Calculated properties

Ca2Nb2O7 (Cc) was studied in r2SCAN, where its volume per atom equals 12.9 Å^3/atom. As measured, Ca2Nb2O7 (Pna21) has a volume of 12.73 Å³/atom (293 K, diffraction). Within r2SCAN, Sc$_3$NCl$_3$ (I4$_1$32, no. 214) is found to have a volume per atom of 17.3 Å^3/atom. Within r2SCAN, C14 Mn$_2$Sc (no spin) is found to have an E$_f$ of 0.20 eV atom⁻¹. Within phonons at Γ and the response to a field (r2SCAN+rVV10), pyrite-type magnesium ditelluride (temperature: 600, bands: hse06, carriers: holes, doping: 19) is found to have a total (electronic + ionic) dielectric constant passed to AMSET of 12.5 and an effective polar optical phonon energy ħω_po of 31 meV. Ir$_3$RuTm$_2$ (P6$_3$/mmc, no. 194) was studied in r2SCAN, where its ρ equals 16.23 g cm⁻³, its energy relative to the most stable decomposition products equals -13 meV atom⁻¹ and its density of states at the Fermi level equals 0.78 per eV per atom. Within r2SCAN, Cs3AlO3 (P21/c) is found to have a net magnetic moment μ of 0.00 Bohr magnetons per atom. The (11-20) surface of KLiLu2O4 (R3m) was studied in r2SCAN, where its surface formation energy equals 1.26 J/m2. Within Boltzmann equation in r2SCAN, Th3P4-type Th$_3$As$_4$ (temperature: 300) is found to have an average κ$_L$ at 300 K (BTE, r2SCAN) of 3.26 W/mK, a lowest directional κ$_L$ at 300 K (r2SCAN, phonon BTE) of 3.26 W/mK, a max-to-min anisotropy ratio of the phonon thermal conductivity at 300 K from r²SCAN BTE calculations of 1.00, a mean relative spectral width of the phonon modes at 300 K from Boltzmann transport theory at the r²SCAN level of 0.72 % and a relative coherence contribution to the lattice thermal conductivity at 300 K (BTE, r2SCAN) of 3.93 %. Experimentally, Th3As4 (I-43d) has a thermal conductivity of 5.44 W/(m K). Sc$_2$HgSe$_4$ (Fd$\bar{3}$m, no. 227) was studied in r2SCAN, where its K$_0$ equals 63 GPa. Within r2SCAN, Ni$_2$Y$_3$B$_2$N$_3$ (I4/mmm, no. 139) is found to have an E$_f$ of -1.36 eV atom⁻¹. Bi2SnS4 (R-3m) (gap: HSE06, wavelength: 365, period: 100, width: 30, height: 150) was studied in an index that was given by hand (remark: a lower bound, with an index that was given by hand), where its WGP ER (λ = 365 nm) equals 67.6 dB. Within r2SCAN, hafnium trihydride (P6$_3$/mmc, no. 194) is found to have a net magnetic moment μ of 0.00 Bohr magnetons per atom. Ba3SrSi8 (P-3m1) was studied in r2SCAN, where its net magnetic moment μ equals 0.00 Bohr magnetons per atom. lead sesquioxide (Pnma, no. 62) was studied in HSE06, where its volume per atom equals 18.1 Å^3/atom. As measured, Pb2O3 (P21/c) has a volume of 15.28 Å³/atom (diffraction). Within r2SCAN, Al$_3$GaZn$_{12}$Sb$_8$Te$_{10}$ (P1, no. 1) is found to have a volume per atom of 29.6 Å^3/atom. AgLiSb (F$\bar{4}$3m, no. 216) was studied in r2SCAN, where its volume per atom equals 21.6 Å^3/atom. PrBiHf2O7 (P21) was studied in Boltzmann equation in r2SCAN, where its wave-like tunneling fraction of the lattice thermal conductivity at 300 K calculated with r2SCAN equals 44 %, its max-to-min anisotropy ratio of the phonon thermal conductivity at 300 K from r²SCAN BTE calculations equals 1.70, its lowest directional κ$_L$ at 300 K (r2SCAN, phonon BTE) equals 1.03 W/mK, its r2SCAN average phonon linewidth-to-frequency ratio at 300 K equals 3.9 % and its average κ$_L$ at 300 K (BTE, r2SCAN) equals 1.37 W/mK. gadolinium titanium niobate (Pna2$_1$, no. 33) was studied in r2SCAN, where its volume per atom equals 11.9 Å^3/atom. Within r2SCAN, BeHfSi (P6$_3$/mmc, no. 194) is found to have a ρ$_{ph}$(300 K) along the best-conducting direction (r2SCAN) of 12.56 μΩ cm, a ratio of the largest to the smallest principal resistivity calculated with r2SCAN of 1.04, a ρ$_{ph}$(77 K) from Ziman's formula with r2SCAN of 1.45 μΩ cm, a phonon-limited temperature coefficient of resistivity α (r2SCAN, 300 K) of 0.426 % per K, an electron transport lifetime τ$_{tr}$ at 300 K (Drude model, r2SCAN) of 48.2 fs and a Drude plasma frequency calculated with r2SCAN of 2.81 eV. Sr2MgTeO6 (R-3) was studied in G₀W₀@r2SCAN (with r2SCAN's spin-orbit coupling added), where its computed min. direct gap (G0W0, incl. SOC) equals 5.66 eV and its smallest vertical gap minus band gap by single-shot GW including spin-orbit effects equals 0.02 eV. Within HSE06, CdCu$_2$SiS$_4$ (P$\bar{4}$2m, no. 111) is found to have a volume per atom of 19.6 Å^3/atom. As measured, CdCu2SiS4 (Pmn21) has a volume of 19.24 Å³/atom (diffraction). CoReY (Imma, no. 74) was studied in r2SCAN, where its volume per atom equals 17.3 Å^3/atom. monazite-type calcium sulfate was studied in r2SCAN+rVV10, where its shear modulus G equals 29 GPa and its modulus of elasticity in tension equals 75 GPa. When CaSO4 (anhydrite) is measured, the shear modulus is 29.3 GPa (single crystal, 298 K, isotropic aggregate value). When CaSO4 (anhydrite, Cmcm) is measured, the Young's modulus is 79 GPa. NiFeMn$_2$B$_2$ (Fmm2, no. 42) was studied in r2SCAN, where its E$_f$ equals -0.21 eV atom⁻¹. PbSe4 (P21) was studied in HSE06, where its computed bandgap equals 1.59 eV. In2SbAs (P-4m2) was studied in HSE06+D3, where its E$_f$ equals -0.18 eV atom⁻¹. Ac$_2$Te$_3$S$_2$ (Cmmm, no. 65) was studied in r2SCAN, where its volume per atom equals 30.6 Å^3/atom. GaFeBi$_2$O$_6$ (Pc, no. 7) was studied in r2SCAN+U, where its E$_f$ equals -1.63 eV atom⁻¹. TcSrO$_3$ (P6$_3$/mmc, no. 194) was studied in r2SCAN, where its ρ equals 6.03 g cm⁻³, its energy relative to the most stable decomposition products equals 64 meV atom⁻¹ and its atomisation energy per atom equals 5.68 eV atom⁻¹. ThAlGa$_3$CaN$_6$ (P1, no. 1) was studied in PBEsol, of the electrons alone, at long wavelengths, where its index of refraction equals 2.512 and its birefringence δ equals 0.052. HoNb3O6 (Cm) (no spin) was studied in r2SCAN, where its K$_0$ equals 175 GPa. Within r2SCAN, BiNaCs (I4/mmm, no. 139) is found to have a ρ of 4.54 g cm⁻³, an energy relative to the most stable decomposition products of 40 meV atom⁻¹, an atomisation energy per atom of 1.83 eV atom⁻¹ and a density of states at the Fermi level of 0.06 per eV per atom.